## 2H-elemental silicon, [1-100], [0001] shear strain component = +1.5%
DFT-PBEsol results
lowest zone-center optical phonon frequency (negative if imaginary): 93.22 cm⁻¹

## Cu10SnGe (C2/m)
PET-OMat-S (machine-learned potential) results
lowest zone-center optical phonon frequency (negative if imaginary): 69.86 cm⁻¹

## Sr6AlFeO2 (Fm-3m)
PBEsol+SOC results
magnetic moment per atom: 0.2 μB/atom

## FePt2In (P4/mmm)
DFT-PBEsol results
remark: not the ground state
second-order elastic constant C12: 139.0 GPa
second-order elastic constant C13: 168.0 GPa
second-order elastic constant C33: 246.8 GPa
second-order elastic constant C44: 61.70 GPa
maximum site-projected spin moment: 2.981 μ_B
Poisson's ratio (Hill): 0.368

## Cd3HgS2Te2 (P3m1)
DFT (LDA) results
lowest zone-center optical phonon frequency (negative if imaginary): 18.74 cm⁻¹

## Hf4CoP (I422)
DFT-PBEsol results
atomic volume: 17 A^3/atom

## Cs3ClBr2 (P-3m1)
DFT-r2SCAN results
electron effective mass: 0.40 m0

## Rb2TiCl4Br2 (I4/mmm)
DFT-PBEsol results
second-order elastic constant C33: 18.48 GPa
second-order elastic constant C44: 8.62 GPa
Poisson's ratio (Hill): 0.275
polycrystalline P-wave velocity: 2.562 km s⁻¹
polycrystalline transverse sound velocity: 1.428 km s⁻¹
elastic Debye temperature θD: 154.9 K

## BaSrPd2Zn2 (P-3m1)
DFT-r2SCAN results
remark: doubtful
density of states within about 0.2 eV of the Fermi energy: 0.466 states/eV per atom

## Pb4S3Se (I4/mmm)
PET-MAD-S 1.6 (machine-learned potential) results
remark: without LO-TO splitting
highest-frequency Γ mode without LO–TO splitting: 193 cm⁻¹

## CaCuO2 (P4/mmm)
MS-PBEl results
atomic volume: 12 A^3/atom

## CaLaAuGa (F-43m)
DFT-r2SCAN results
atomic volume: 26 A^3/atom

## CdPb3S4 (R3m), at p = 0.5 GPa
DFT-PBEsol results
lowest zone-center optical phonon frequency (negative if imaginary): -25.53 cm⁻¹

## CaMgTl2Br6 (R-3)
DFT-PBEsol results
formation energy from the elements: -1.5 eV atom⁻¹

## KCuCl2 (I-42d)
DFT-r2SCAN results
electron effective mass: 0.39 m0

## Ti2Al3 (P4/m)
PET-MAD-S 1.6 (machine-learned potential) results
atomic volume: 16 A^3/atom

## KBSiS4 (I-4)
DFT-PBEsol results
bulk modulus: 42 GPa

## wurtzite cadmium(II) telluride
DFT-r2SCAN results
remark: without LO-TO splitting
highest-frequency Γ mode without LO–TO splitting: 142 cm⁻¹
expt.: CdTe (F-43m): highest zone-centre phonon = 141 cm⁻¹ (Raman scattering)

## La4SnGe3 (Cm)
SCAN results
theoretical energy band gap: 0.0 eV

## AgCNS (Pnnm)
DFT-HSE06 results
lowest zone-center optical phonon frequency (negative if imaginary): 17.43 cm⁻¹

## Pb3SeTe2 (Immm)
DFT-r2SCAN results
lowest zone-center optical phonon frequency (negative if imaginary): -48.64 cm⁻¹

## Ba2SnBi (P4/mmm)
PBEsol+D3 results
density of states within about 0.4 eV of the Fermi energy: 0.566 states/eV per atom

## B3P2Bi (P3m1)
PET-OMAD-S (machine-learned potential) results
remark: without LO-TO splitting
highest-frequency Γ mode without LO–TO splitting: 799 cm⁻¹

## MgZn2Cd2Te5 (P1)
DFT (LDA) results
remark: doubtful: it includes the strain energy of another functional's geometry
excess enthalpy over a mechanical mixture of I-4 MgZn4Te5 and I-4 MgCd4Te5: 1.526 meV atom⁻¹

## Y2NiP (Amm2)
DFT-PBEsol results
bulk modulus: 96 GPa

## VWSi2C4 (P3m1), on the lattice of HfWSi2C4
DFT-HSE06 results
lowest zone-center optical phonon frequency (negative if imaginary): 85.74 cm⁻¹

## ScAu3Al2 (P4/mmm)
PET-MAD-S 1.6 (machine-learned potential) results
bulk modulus: 111 GPa

## Ag2SnTeO6 (R3)
r2SCAN+D3(BJ)-ATM results
theoretical smallest direct gap: 0.603 eV

## Rh2CuSi2 (P4/mbm)
DFT-HSE06 results
remark: without LO-TO splitting
highest-frequency Γ mode without LO–TO splitting: 491 cm⁻¹

## La3Al4Ge2 (P-62m)
DFT-r2SCAN results
formation energy from the elements: -0.6 eV atom⁻¹

## SrBa2PbTeSe3 (Pm)
GW (G0W0@HSE06) results
theoretical energy band gap: 3.3 eV

## Al3BSb4 (Amm2)
SevenNet-0 (machine-learned potential) results
formation energy from the elements: 0.1 eV atom⁻¹